Calculated properties

We ran DFT-PBEsol on a sheet of Sn2SbPCl2 and found that its hole mass (harmonic mean over directions) is 0.155 m_e.

We ran PET-OMat-S (machine-learned potential) on monoclinic FeNiP (space group Pm) (remark: without LO-TO splitting) and found that its highest zone-center phonon frequency is 442 cm-1.

We ran DFT-PBEsol on rhombohedral CdSnO3 (space group R32) (remark: doubtful) and found that its hole mass (harmonic mean over directions) is 1.609 m_e.

When tetragonal Cu2MnSnO4 (space group I-42m) is calculated with DFT-PBE, the volume is 14 Å³/atom.

We ran DFT-PBEsol on hexagonal TiSnO4 (space group P63mc) and found that its formation energy is -2.2 eV/atom.

We ran DFT-PBE on monoclinic GeSiO4 (space group P21/c) ((010) biaxial strain, ε = +1.2%) and found that its mean electron effective mass is 0.32 m_e.

We ran MACE-MPA-0 (machine-learned potential) on monoclinic MgSnO2 (space group P21/m) (remark: doubtful: it includes the strain energy of another functional's geometry) and found that its formation energy is -1.9 eV/atom.

We ran PBE+U on orthorhombic Cu2Ni2O3 (space group Fddd) and found that its theoretical gap between filled and empty bands at the mesh's k-points, which can be wider than the band gap (0 if under 0.1 eV) is 0.83 eV.

We ran DFT-PBEsol on wurtzite SiGe (space group P63mc) and found that its volume is 21 Å³/atom.

When Cs2O6IBr (space group Cm) is calculated with DFT-PBE, the theoretical smallest direct gap is 3.104 eV.

We ran DFT-PBE on HfZrSe4 (space group C2/m) (-1% uniaxial strain along [100]) (remark: doubtful: the gap is so narrow that the bands may be crossed or inverted) and found that its theoretical band gap is 0.1 eV.

When rhombohedral Be3Ti (space group R-3m) (uniaxial strain ε = +2.4% along [11-20]) is calculated with DFT-PBEsol, the volume is 10 Å³/atom.

When W (space group Im-3m) (+2% biaxial strain in the (001) plane) is calculated with spline MEAM (force field), the volume is 17 Å³/atom. Measurements on unstrained W (Im-3m) find a volume of 15.85 Å³/atom (diffraction).

We ran LAK on Li2ZnTiH8 (space group P-1) and found that its theoretical smallest direct gap is 1.835 eV.

When a sheet of TiSnS4 (in-plane strain: -1%, biaxial) is calculated with DFT-PBEsol, the work function is 6.5 eV.

We ran hybrid DFT (HSE06) on tetragonal Cs5Sr2Bi3 (space group I4/mmm) and found that its theoretical smallest direct gap is 0.379 eV.

We ran DFT-PBE on rhombohedral NaNbO3 (space group R3c) and found that its volume is 12 Å³/atom. Measurements on it find a volume of 11.93 Å³/atom (84 K, diffraction).

We ran rev-vdW-DF2 on GeZrO3 (space group I4/m) (at 1 GPa) and found that its mean electron effective mass is 0.44 m_e.

When orthorhombic Rb2Au2I3Cl3 (space group Fmm2) is calculated with BLYP+D3, the hole mass (harmonic mean over directions) is 0.155 m_e.

We ran WC on tetragonal Ca2BiNbO6 (space group P4/mmm) and found that its theoretical band gap is 0.0 eV.

We ran DFT-PBE on tetragonal Cu2SiO4 (space group I41/amd) (uniaxial strain ε = +1.5% along [001]) and found that its density of states within about 0.4 eV of the Fermi level is 0.176 states/eV per atom, its spin polarisation near the Fermi level is -7.10 % and its largest spin moment on one atom is 0.602 μB.

When orthorhombic ScInN2 (space group Pmm2) ((001) biaxial strain, ε = +1.5%) is calculated with DFT-PBEsol, the volume is 12 Å³/atom.

When monoclinic HfCl4 (space group P2/c) is calculated with GLLB-SC, the mean electron effective mass is 2.61 m_e.

When a sheet of CoNbS4 (uniaxially strained by +0.5% along a shortest lattice vector) is calculated with DFT-PBE, the energy relative to the unstrained cell is 0.141 meV/atom and the uniaxial stress, positive in tension is 0.463 N/m.

We ran DFT-PBE on a sheet of BiSbS3 (in-plane uniaxial ε = -1.5%, ⊥ shortest lattice translation) (remark: doubtful) and found that its ionization energy is 6.1 eV.

When tetragonal NaAgSe (space group P4/nmm) is calculated with DFT (r2SCAN), the hole mass (harmonic mean over directions) is 0.272 m_e.

We ran DFT (r2SCAN) on rhombohedral MgZnHfSnO6 (space group R3) (uniaxial strain ε = +2.4% along [0001]) and found that its energy relative to the unstrained cell is 4.190 meV/atom and its uniaxial stress, positive in tension is 5.232 GPa.

When Na2TiO3 (space group C2/c) (+1% uniaxial strain along [001], other dimensions held) is calculated with DFT-PBEsol, the energy relative to the unstrained cell is 0.610 meV/atom and the uniaxial stress, positive in tension is 1.771 GPa.

When 1T-SnSe2 (space group P-3m1) (+2% biaxial strain in (0001), no Poisson relaxation) is calculated with vdW-DF (remark: without LO-TO splitting), the highest zone-center phonon frequency is 213 cm-1.

We ran GFN1-xTB (tight binding) on GeSi2C2 (space group R3m) (+1.6% biaxial strain in the (0001) plane) and found that its density of states within about 0.2 eV of the Fermi level is 0.119 states/eV per atom.

We ran DFT-PBEsol on body-centered cubic Ru and found that its density of states within about 0.2 eV of the Fermi level is 1.979 states/eV per atom and its mean Fermi velocity is 3.632 10⁵ m/s.

We ran DFT-PBE on trigonal Zr2TiC3 (space group P-3m1) and found that its volume is 12 Å³/atom.